Computed values

We ran GGA-PBEsol on Mg5ZnO6 in C2/m (+2.4% biaxial strain in the (001) plane, other dimensions held) (remark: doubtful) and found that its harmonic average of the effective mass of holes over crystal directions is 2.086 m_e. When Ga₂PAs in P4̄m2 is calculated with GGA-PBE, the volume per atom is 22.2 Å³ per atom. When SnSi₃C₄ in Amm2 is calculated with GGA-PBEsol (remark: without LO-TO splitting), the top zone-centre optical mode is 834 1/cm. When Hg₄Se₃Te in Pmm2 is calculated with PET-MAD-S 1.6 (machine-learned potential), the E_form is -0.24 eV/atom. We ran GGA-PBE on ZrMoCSn in Pmm2 and found that its density of states within about 0.2 eV of the Fermi energy is 0.949 states/eV per atom and its ⟨vF⟩ is 2.833 10⁵ m/s. When a 2D slab of GeBi₂Te₄ (biaxial strain ε∥ = +1%) is calculated with GGA-PBE (remark: doubtful), the ionization potential is 4.68 eV. We ran PET-OMAD-S (machine-learned potential) on hexagonal diamond Si (under biaxial strain of -0.5% in the (101̄0) plane) and found that its strain-induced change in total energy is 0.560 meV per atom and its mean in-plane stress σ∥ (positive = tensile) is -0.904 GPa. When CaAl₂ZrO₆ in P4/mmm is calculated with GGA-PBE, the calculated Eg is 1.77 eV. When Li₂CO₃ in C2/m is calculated with GGA-PBEsol, the volume per atom is 8.9 Å³ per atom. When Li2CO3 (C2/c) is measured, the volume is 9.74 Å³/atom (diffraction). When NbMoS₃Se in P3m1 is calculated with LDA, the density of states within about 0.2 eV of the Fermi energy is 0.440 states/eV per atom. When GeSiO₄ in Cmmm is calculated with GGA-PBEsol, the static εr is 12.2. We ran LDA on GaSc₅N₆ in P6̄m2 and found that its effective mass of electrons is 0.52 m_e. When Pb₂ZnTe₃ in I4̄m2 is calculated with GGA-PBEsol, the D_calc is 6.155 g/cc, the average nearest-neighbor distance is 2.882 angstrom, the lattice parameter a is 4.554 angstrom, the unit cell dimension c is 22.44 angstrom and the ⟨dNN⟩ (Pb site, 4-fold coordination) is 3.100 angstrom. We ran PBE+U on CoInF₅ in Cmcm and found that its volume per atom is 15.3 Å³ per atom. We ran GFN1-xTB (tight binding) on lonsdaleite-type Sn and found that its shear modulus (VRH average) is 20.96 GPa, its polycrystalline Young's modulus (Hill) is 56.10 GPa, its elastic stiffness coefficient c11 is 88.94 GPa, its elastic stiffness coefficient c12 is 47.49 GPa, its elastic stiffness coefficient c13 is 37.66 GPa and its elastic stiffness coefficient c33 is 97.00 GPa. As measured, Sn (I41/amd) has a Young's modulus of 55 GPa (polycrystal, rolled). As measured, Sn (tetragonal, I41/amd) has a shear modulus of 20.4 GPa (polycrystal). When BaPbZr₂O₆ in P4/mmm (under biaxial strain of +1% in the (001) plane) is calculated with LAK (remark: doubtful), the harmonic average of the effective mass of holes over crystal directions is 1.587 m_e. When CdI2-type HfSe₂ (uniaxial strain ε = -0.5% along [112̄0]) is calculated with PET-OMat-S+D3(BJ) (machine-learned potential), the strain-induced change in total energy is 0.198 meV per atom and the stress along the uniaxial loading direction (positive for tension) is -0.548 GPa. We ran PBE+D3(BJ) on InGa₃Se₃S in P3m1 (at a pressure of 4 GPa) and found that its harmonic average of the effective mass of holes over crystal directions is 0.256 m_e. We ran SCAN on AuCu4 in R-3m and found that its density of states within about 0.2 eV of the Fermi energy is 0.294 states/eV per atom. We ran GGA-PBEsol on TaWCo₆ in P4/mmm (at the lattice parameters of TaWRu₆) and found that its magnetization M is 0.34 μB/atom. When Ni₃Ir in Pmm2 (at the lattice parameters of Ru₃Ir) is calculated with GGA-PBEsol, the magnetization M is 0.66 μB/atom. When Ru₂FeTa in Fm3̄m is calculated with revPBE, the magnetization M is 1.13 μB/atom. We ran GGA-PBEsol on CdTe (ε = -4.5% along [111], all other strain components zero) and found that its calculated minimum direct band gap is 0.481 eV. Measurements on unstrained CdTe (cubic, F-43m) find a band gap of 1.45 eV. We ran GGA-PBEsol on FePtNi in P3m1 (under biaxial strain of +3% in the (0001) plane) and found that its magnetization M is 1.28 μB/atom. We ran GGA-PBEsol on LiCaPbNbO₆ in F4̄3m and found that its volume per atom is 13.4 Å³ per atom. When γ-TiH in P4₂/mmc (under biaxial strain of +1.5% in the (001) plane) is calculated with GGA-PBEsol, the density of states within about 0.2 eV of the Fermi energy is 0.577 states/eV per atom, the ⟨vF⟩ is 2.526 10⁵ m/s, the strain-induced change in total energy is 2.650 meV per atom and the mean in-plane stress σ∥ (positive = tensile) is 2.696 GPa. We ran r²SCAN on Mg₂ZnHgSTe₃ in Pmm2 (under biaxial strain of +1% in the (001) plane) and found that its volume per atom is 30.0 Å³ per atom. When GeSnPSb in R3m is calculated with PBE+D3(BJ), the volume per atom is 29.7 Å³ per atom. We ran LDA on Al₃AsBi₂ in P3m1 (at the lattice parameters of Al₃AsSb₂) and found that its lowest ω_opt(Γ) (< 0 if imaginary) is 30.30 1/cm. When CsCl-type FeAl is calculated with EAM (force field), the volume per atom is 13.5 Å³ per atom. Experiment gives FeAl (Pm-3m) a volume of 12.32 Å³/atom (diffraction). We ran r²SCAN on HfTiO₄ in P4̄m2 (at the lattice parameters of HfSnO₄) (remark: doubtful) and found that its effective mass of electrons is 1.24 m_e. We ran GGA-PBEsol on In6PAs3Sb2 in Cm and found that its lattice parameter a is 5.868 angstrom, its b-axis lattice constant is 5.740 angstrom, its unit cell dimension c is 17.36 angstrom, its D_calc is 6.751 g/cc, its average nearest-neighbor distance is 2.732 angstrom and its lattice angle β of the conventional cell is 91.10 °.